DFT results

| crystal | space group | system | functional | remark | result | measured |
|---|---|---|---|---|---|---|
| La5Si2Bi2 | Cmce | - | r2SCAN+rVV10 | - | formation energy -1.0 eV/atom | - |
| Hg8Zn7TiO16 | C2/m | - | r2SCANh | - | computed band gap 0.0 eV | - |
| (100) SiAs4Se8 surface | F-43m | - | r2SCAN+rVV10 | - | surface energy 0.3 J/m2 | - |
| NaFeW2O8 (sodium iron double tungstate) | P2/c | - | r2SCAN+U | - | largest atomic moment 3.96 μB; magnetisation 0.00 T; lead of parallel spins over the best other order -1 meV per magnetic atom | ordered moment 4.5 μB (single crystal, for Fe, 1.6 K, single-crystal neutron diffraction) |
| LiAlTe2 (lithium aluminum telluride) | I-42d | - | HSE06 | - | computed band gap 3.1 eV | - |
| BaNi2Sn2 | P4/nmm | - | r2SCAN | - | density 7.37 g/cm³; energy above competing phases 86 meV/atom; cohesive energy 3.90 eV/atom; states at Fermi level 0.67 per eV per atom | - |
| Cu2HgGeTeSe3 | Cm | - | r2SCAN | - | bulk modulus 60 GPa | - |
| (10-12) CaLaNi2Si2 surface | P-3m1 | - | PET-MAD, on structures that it relaxed and DFT didn't | on (10−12), with the saddle 0.05 eV below the gas | barrier to splitting gaseous NH3 by a learned potential, which relaxed the structures 0.00 eV | - |
| Ca2LaTaO6 | Pc | - | r2SCAN | - | density 6.04 g/cm³; energy above competing phases -9 meV/atom; cohesive energy 6.76 eV/atom | - |
| Y2Co7B3 | P6/mmm | - | r2SCAN | - | density 7.48 g/cm³; energy above competing phases 44 meV/atom; cohesive energy 5.30 eV/atom; states at Fermi level 0.51 per eV per atom | - |
| Ba4MgAg3 | Pmm2 | - | PBEsol | - | computed band gap 0.0 eV | - |
| BaBr4 | P-1 | (010) surface | r2SCAN+rVV10 | - | surface energy 0.2 J/m2 | - |
| Sb3Se2 | R-3m | - | r2SCAN+rVV10 | - | formation energy -0.1 eV/atom | - |
| (102) BaCuSeF surface | P4/nmm | - | r2SCAN | - | surface energy 0.4 J/m2 | - |
| (0001) YFe3 surface | R-3m | - | r2SCAN | - | adsorption energy of H by r2SCAN -0.65 eV; adsorption energy of S by r2SCAN -3.73 eV; adsorption energy of H less that of S by r2SCAN 3.09 eV | - |
| MgCN2 (magnesium cyanamide) | I-42d | (310) facet | r2SCAN+rVV10 | - | surface energy 0.8 J/m2 | - |
| Sr2ScNbO6 | P21/c | - | r2SCAN, of the electrons alone, at long wavelengths | - | refractive index 2.124; birefringence 0.008 | - |
| Bi8MoSb3S16Br4 | P-1 | - | r2SCAN+rVV10 | - | magnetic moment 0.0 μB/atom | - |
| MgCrO4 (magnesium chromate) | C2/m | - | r2SCAN | - | elongation of the equilibrium shape 1.404; flatness of the equilibrium shape 1.02; share of the equilibrium shape on its main form of face 72 %; mean surface energy of the equilibrium shape 0.38 J/m²; formation energy of a 5 nm particle -2.233 eV per atom; sphericity of the equilibrium shape 0.79 | - |
| (001) Ca2Pd2Ag surface | Immm | - | r2SCAN | - | surface energy 0.9 J/m2 | - |
| (11-1) La2AlGe2 surface | C2/c | - | r2SCAN+rVV10 | - | surface energy 1.1 J/m2 | - |
| PtAu5 | C2/m | - | r2SCAN | - | formation energy 0.0 eV/atom | - |
| PrTaO4 (praseodymium orthotantalate) | I4_1/amd | - | r2SCAN | - | density 6.60 g/cm³; energy above competing phases 104 meV/atom | - |
| Tb(SO3)F | P21/m | (010) surface | r2SCAN | 4f levels left out | ionization potential 6.4 eV | - |